| crystal | space group | system | method | remark | result | measured |
|---|---|---|---|---|---|---|
| tetragonal tungsten silicide | I4/mmm, No. 139 | [100] axis strained uniaxially by -2% | MACE-MPA-0 (machine-learned potential) | - | volume 13.4 Å³ per atom | unstrained WSi2 (I4/mmm): volume = 13.48 Å³/atom (diffraction) |
| pyrochlore Lu2Zr2O7 | Fd-3m, No. 227 | - | PBE | - | bulk modulus 167 GPa | - |
| HfMoN2 | P4/mmm, No. 123 | - | SevenNet-0 (machine-learned potential) | - | energy of formation -0.94 eV per atom | - |
| wurtzite cadmium(II) telluride | - | - | r2SCAN+D3(BJ) | - | calculated band gap 1.30 eV | CdTe (P63mc): band gap = 1.47 eV (film, UV-Vis absorption) |
| BN | P-6m2 | -1% biaxial strain in the (0001) plane | r2SCAN+rVV10 | - | lowest optical phonon at the zone centre (negative if imaginary) 54.02 cm⁻¹ | - |
| rhombohedral rubidium germanium triiodide | R3m, No. 160 | - | PBEsol | doubtful: the k-mesh, or the interpolation on it, may be too coarse | mean distance to the nearest neighbour 3.096 Å; shortest distance from I to its first shell of neighbours 2.851 Å; longest distance from I to its first shell of neighbours 2.966 Å | - |
| NbZrAlN3 | I4mm, No. 107 | - | r2SCAN | - | density of states within about 0.4 eV of the Fermi level 0.264 states/eV per atom | - |
| GeSnO3 | Amm2, No. 38 | - | SevenNet-0 (machine-learned potential) | - | volume 14.1 Å³ per atom | - |
| Ba2SnTiO6 | P4/mmm, No. 123 | [100] axis strained uniaxially by +1% | PBE | - | calculated band gap 1.62 eV | - |
| MnP-type platinum monogermanide | - | +1.6% isotropic strain within the (001) plane | MACE-MPA-0 (machine-learned potential) | - | energy relative to the unstrained cell 4.705 meV/atom; mean in-plane stress, positive in tension 2.728 GPa | - |
| TaIr2WO8 | Cmm2, No. 35 | - | PET-OMAD-S (machine-learned potential) | doubtful: it relaxed to a cell whose proportions differ from the given one's by over 8% | bulk modulus 264 GPa | - |
| KNbO3 (potassium metaniobate) | Pm-3m, No. 221 | - | PBEsol | doubtful | hole mass (harmonic mean over directions) 1.485 m_e | - |
| GeSi2N4 | R3m, No. 160 | under an applied pressure of 8 GPa | PBEsol | - | mean electron mass 0.37 electron masses | - |
| FeIrMn2 | Fm-3m, No. 225 | - | SevenNet-0 (machine-learned potential) | - | longitudinal speed of sound in a polycrystal 4.695 km/s; transverse speed of sound in a polycrystal 1.925 km/s; elastic Debye temperature 276.1 K | - |
| cubic titanium(IV) carbide | - | [001] axis strained uniaxially by -1% | MACE-MPA-0 (machine-learned potential) | - | lowest optical phonon at the zone centre (negative if imaginary) 459.3 cm⁻¹ | - |
| tetragonal BaTiO3 | P4mm | +2.4% biaxial strain in the (110) plane, other dimensions held | PBE | doubtful | hole mass (harmonic mean over directions) 1.348 m_e | - |